First-principles data

formula  symmetry  case  theory  remark  volume [Å³ per atom]  experiment
Cu$_{3}$S$_{2}$Se  P$\bar{6}$m2, No. 187  uniaxially strained by -2.4% along [0001]  SevenNet-l3i5 (machine-learned potential)  -  17.8  -
L12 TiRh$_{3}$  -  -  MACE-MPA-0 (machine-learned potential)  -  14.4  volume = 13.96 Å³/atom (diffraction)
CoAl$_{2}$  Cmmm, No. 65  at 15 GPa  GGA-PBE  -  11.8  -
NaCoAsO$_{4}$  R$\bar{3}$, No. 148  -  PBE+U  -  14.2  -
ABW-type CsAlSiO$_{4}$  -  -  SevenNet-l3i5 (machine-learned potential)  -  17.0  volume = 16.22 Å³/atom (diffraction)
SiC3  Pmm2  at 4 GPa  DFT-LDA  -  10.3  -
Mg$_{3}$CTe  Pm$\bar{3}$m, No. 221  +2.4% (001) biaxial strain  SevenNet-l3i5 (machine-learned potential)  -  18.8  -
Hg4SSeTe2  No. 160  -  Stillinger-Weber (force field)  -  29.9  -
weberite-type Y$_{3}$TaO$_{7}$  C222$_{1}$, No. 20  -  MACE-MPA-0 (machine-learned potential)  -  13.7  volume = 13.17 Å³/atom (diffraction)
Sc$_{2}$InAlN$_{4}$  Cm, No. 8  at 5 GPa  PET-OMat-S (machine-learned potential)  -  10.9  -
Zr$_{2}$CoAg  Amm2, No. 38  -  GGA-PBE  -  18.6  -
Al4AsSb3  Cm  +0.75% biaxial strain in the (010) plane  GGA-PBEsol  -  27.9  -
KAgO  I4/mmm, No. 139  -  SevenNet-0 (machine-learned potential)  -  23.2  volume = 22.40 Å³/atom (diffraction)
Ta$_{4}$MoWCo$_{2}$  P4/mmm, No. 123  +2.25% (110) biaxial strain  GGA-PBE  -  16.2  -
In4AlGa3P6As2  Pm  -1.6% biaxial strain in the (001) plane  SevenNet-l3i5 (machine-learned potential)  -  23.8  -
Ta$_{2}$NbN$_{3}$  P$\bar{6}$2m, No. 189  at 4 GPa  GGA-PBEsol  -  11.1  -
Ni2MnGa  I4/mmm  +3% uniaxial strain along [100]  MACE-MPA-0 (machine-learned potential)  -  12.3  -
TiSiO$_{4}$  I$\bar{4}$, No. 82  -  PW91  -  21.0  -
ordered W$_{0.25}$Mo$_{0.75}$S$_{2}$  P$\bar{6}$m2, No. 187  +1% (0001) biaxial strain  PBE+D3(BJ)  -  17.6  -
InGaAsSb  P3m1, No. 156  +0.8% (10$\bar{1}$0) biaxial strain  SevenNet-l3i5 (machine-learned potential)  -  30.4  -
In2YAlN4  Fmm2  -  GGA-PBEsol  doubtful: it relaxed to a cell whose proportions differ from the given one's by over 8%  14.5  -
ordered Si$_{0.5}$Ge$_{0.5}$  Cm, No. 8  +1.6% (010) biaxial strain  Tersoff (force field)  -  21.8  -
Cd3SSeTe  P3m1  under biaxial strain of -3% in the (11-20) plane  Stillinger-Weber (force field)  -  27.5  -
La2Ni2I  P-6m2  -  GGA-PBEsol  -  24.9  -
Lu$_{2}$MnS$_{4}$ thiospinel  -  uniaxially strained by +0.5% along [110]  PET-OMat-S+D3(BJ) (machine-learned potential)  -  22.4  unstrained Lu2MnS4 (Fd-3m): volume = 23.26 Å³/atom (diffraction)
PbSrRu$_{2}$O$_{6}$  Imm2, No. 44  -  GGA-PBEsol  -  12.0  -
Zr$_{2}$TiGeO$_{8}$  Cm, No. 8  -  GGA-PBEsol  -  13.0  -
ZrRu$_{3}$C  Pm$\bar{3}$m, No. 221  at 6 GPa  GGA-PBEsol  -  13.0  -
zinc-blende BeO  -  -  WC  -  6.9  BeO (P63mc): volume = 6.90 Å³/atom (diffraction)
Al$_{6}$PAs$_{5}$  P3m1, No. 156  -  GGA-PBEsol  -  22.5  -
Cs$_{2}$Rb$_{2}$Cl$_{3}$Br  P4mm, No. 99  -  GGA-PBE  -  35.9  -
Zr$_{4}$HgGeC$_{2}$  P$\bar{6}$m2, No. 187  -  PET-MAD-S 1.6 (machine-learned potential)  -  17.3  -